Simulation summary

1. CuRhF<sub>6</sub> (copper rhodium fluoride) [#148], Rh<sub>Cu</sub><sup>0</sup>, 32 atoms per supercell: M06-SX calculated largest energy gap near the Fermi level 2.588 eV, calculated ε(lowest unoccupied) − ε(highest occupied) 1.420 eV, total spin magnetic moment of the cell 6 μB, maximum site-projected spin moment 1.184 μB
2. KRhTe<sub>2</sub> (potassium rhodium telluride) [#166], Pt<sub>Rh</sub>, site fraction 1/7: HSE06 hybrid DFT calculated largest energy gap near the Fermi level 0.881 eV, calculated ε(lowest unoccupied) − ε(highest occupied) 0.000 eV
3. Dion–Jacobson phase CsSr<sub>2</sub>Nb<sub>3</sub>O<sub>10</sub>, Ta<sub>Nb</sub> (6-fold site), site fraction 1/6: RS-DDH calculated largest energy gap near the Fermi level 3.979 eV, calculated ε(lowest unoccupied) − ε(highest occupied) 3.979 eV
4. Na<sub>2</sub>GeSe<sub>3</sub> [#14], P<sub>Se</sub> (site 2 of 3), site fraction 1/12: r2SCAN+D3(BJ) (remark: doubtful) calculated largest energy gap near the Fermi level 0.870 eV; vs experiment: undoped Na2GeSe3 (P21/c): band gap 2.6 eV (absorption edge in optical transmission)